Computed values

Co1 Ta2 (I4/mcm, #140); the Boltzmann equation for a metal (on r2SCAN's electron-phonon coupling, with PBEsol's spin-orbit correction); electron mean free path λ at 300 K (r2SCAN, with any SOC correction): 2.4 nm; phonon-limited electrical resistivity at 300 K (r2SCAN, including any spin-orbit correction): 63.47 uOhm cm; electrical resistivity of a square nanowire 8 nm wide at 300 K (r2SCAN, with any SOC correction): 72.7 uOhm cm; τ_Drude (300 K, r2SCAN, SOC-corrected where applicable): 7.0 fs; ratio of the largest to the smallest principal resistivity: 1.09; smallest principal value of the phonon-limited resistivity tensor at 300 K: 61.71 uOhm cm
Al2 Dy1 Si2 (P-3m1, #164); phonons alone in r2SCAN, at 300 K; electron mean free path λ at 300 K (r2SCAN, with any SOC correction): 12.1 nm; phonon-limited electrical resistivity at 300 K: 14.98 uOhm cm
orthorhombic perovskite SrNbO3; phonons alone in r2SCAN, at 300 K; electron mean free path λ at 300 K (r2SCAN, with any SOC correction): 14.1 nm; phonon-limited electrical resistivity at 300 K: 10.99 uOhm cm; vs lab value: SrNbO3 (Pnma): resistivity = 69 μΩ cm (film, 10 nm, 295 K, van der Pauw)
L21 MgNi2Sb; the Boltzmann equation for a metal (on r2SCAN's electron-phonon coupling, with PBEsol's spin-orbit correction); electron mean free path λ at 300 K (r2SCAN, with any SOC correction): 7.2 nm; phonon-limited electrical resistivity at 300 K: 19.86 uOhm cm; electrical resistivity of a square nanowire 8 nm wide at 300 K (r2SCAN, with any SOC correction): 37.6 uOhm cm; τ_Drude (300 K, r2SCAN, SOC-corrected where applicable): 7.6 fs; ratio of worst-direction to best-direction resistivity in r2SCAN, after any SOC correction: 1.00; phonon-limited resistivity at 300 K along the most conductive direction (r2SCAN, with any spin-orbit correction): 19.86 uOhm cm
Ga2 Sc1 (Imma, #74); phonons alone in r2SCAN, at 300 K; electron mean free path λ at 300 K (r2SCAN, with any SOC correction): 5.6 nm; phonon-limited electrical resistivity at 300 K (r2SCAN, including any spin-orbit correction): 26.27 uOhm cm
Nb3 Se2 (I4/mmm, #139); phonons alone in r2SCAN, at 300 K; electron mean free path λ at 300 K (r2SCAN, with any SOC correction): 7.9 nm; phonon-limited electrical resistivity at 300 K: 27.54 uOhm cm
Au4 Ca1 Pt2 (I4/mmm, #139); the Boltzmann equation for a metal (on r2SCAN's electron-phonon coupling, with PBEsol's spin-orbit correction); electron mean free path λ at 300 K (r2SCAN, with any SOC correction): 8.8 nm; phonon-limited electrical resistivity at 300 K (r2SCAN, including any spin-orbit correction): 23.38 uOhm cm; electrical resistivity of a square nanowire 8 nm wide at 300 K (r2SCAN, with any SOC correction): 42.6 uOhm cm; Drude relaxation time at 300 K: 13.0 fs; ratio of worst-direction to best-direction resistivity in r2SCAN, after any SOC correction: 1.90; phonon-limited resistivity at 300 K along the most conductive direction (r2SCAN, with any spin-orbit correction): 19.70 uOhm cm
Ca1 Ho2 Zn3 (P4/mmm, #123); phonons alone in r2SCAN, at 300 K; electron mean free path λ at 300 K (r2SCAN, with any SOC correction): 3.7 nm; phonon-limited electrical resistivity at 300 K: 42.91 uOhm cm